Computed values

ordered In0.75Ga0.25Se (R3m), (0001) in-plane biaxial strain of +3% | PET-OMAD-S+D3(BJ) (machine-learned potential) (remark: without LO-TO splitting) | highest zone-center phonon: 248 cm⁻¹
GaB2P3 (Imm2) | r2SCANh | computed smallest direct gap: 1.530 eV
NbPdGa (P-6m2) | HSE06 (remark: without LO-TO splitting) | highest zone-center phonon: 244 cm⁻¹
Hf3TeSe2H3I3 (Cm) | SevenNet-l3i5+D3(BJ) (machine-learned potential) | bulk modulus: 66 GPa
BaPtP2 (P2/m) | BEEF-vdW | formation energy: -0.91 eV per atom
CuGeSbTe (R3m) | HISS | computed band gap: 0.00 eV
AgSn2 (Fm-3m) | GGA-PBEsol | lowest optical phonon at the zone centre (negative if imaginary): 95.61 cm⁻¹
CaPb4Se3S2 (Cm) | PET-OMat-S (machine-learned potential) | formation energy: -0.85 eV per atom
Sc3S4 (C2/m) | GGA-PBEsol | bulk modulus: 70 GPa
FeAsO4 (I41md) | GGA-PBEsol | formation energy: -1.30 eV per atom; vs experiment: FeAsO4 (P21/c): formation enthalpy = -899 kJ/mol (298.15 K, calorimetry)
RbMgAs3O6 (R3) | r²SCAN | lowest optical phonon at the zone centre (negative if imaginary): 58.15 cm⁻¹ | mean electronic relative permittivity: 2.980 | long-wavelength refractive index (mean over directions): 1.726 | birefringence (extraordinary less ordinary index): 0.118
CoPt (R-3m) | r²SCAN | lowest optical phonon at the zone centre (negative if imaginary): -61.57 cm⁻¹